Computed values

r2SCAN+U, with HSE06's ε∞ predicts that rhombohedral CaBiFeTiO₆ in R3, #146 has a static k value of 55.1.
Measurements on PbZr0.5Ti0.5O3 (tetragonal perovskite, mainly c-axis oriented, slight rhombohedral content, P4mm) find a static permittivity of 250 (film, along c, 300 K, LCR meter). HSE06 predicts that tetragonal PZT 50/50 in P4mm, #99 has a static k value of 90.3.